strained cells' levels (r²SCAN, without spin-orbit coupling) predicts that rucklidgeite (PbBi2Te4) (temperature: 600, bands: hse06, carriers: holes, doping: 19) has a hole deformation potential Ξ_h of 4.3 eV.

r²SCAN predicts that CaV2O6(20-21) (P-3) has an IP of 7.62 eV.

r²SCAN gives ScMg3Si4 (Pmm2) a ratio of the two largest principal plasma energies (smaller/larger) of 0.65, an integrated solar absorptance A_sol of an optically flat surface of 46 %, a T_vis (daylight, 10 nm thick film) of 30 %, a −ε′/ε″ (300 nm) of 0.42, a R(300 nm) of 59 % and a reflectance contrast between polarisations at 300 nm of 12 points.

optB86b-vdW gives 2H-MoTe2 (P63/mmc) a ρ_calc of 7.67 g/cc and an energy above the convex hull of competing phases of -78 meV atom⁻¹. In experiments on MoTe2 (P63/mmc), the density is 7.7 g/cm³.

HSE06 predicts that Ba4BiZr2SbO12 (R3) has a theoretical band gap E_g of 4.18 eV.

r²SCAN predicts that PbThMo10Re2Se4S12 (P-1) has a modulus of rigidity of 49 GPa and a Young modulus of 124 GPa.

HSE06 predicts that Tl3AsSe3 (R3m) has a theoretical smallest direct band-gap energy E_g,dir of 1.02 eV. In the lab, it shows a band gap of 1.3 eV.

r²SCAN+rVV10, without spin-orbit coupling, over all directions gives GaN (P4/nmm) an average electron effective mass of 0.34 mₑ. Experimentally, GaN (P63mc) has an electron mass of 0.22 m_e (300 K, experimental literature value).

r²SCAN gives alpha-Be3N2 a net magnetic moment μ of 0.00 μB per atom.

r²SCAN+rVV10 predicts that LiHf2S4 (Fd-3m) has a ρ_calc of 5.72 g/cc, an energy above the convex hull of competing phases of 9 meV atom⁻¹, an atomisation energy per atom of 5.67 eV per atom and a Fermi-level density of states of 0.48 per eV per atom.

r²SCAN predicts that LiBO2 (I-42d) has a net magnetic moment μ of 0.00 μB per atom.

r²SCAN predicts that Lu2W3O12 (R3) has a net magnetic moment μ of 0.00 μB per atom.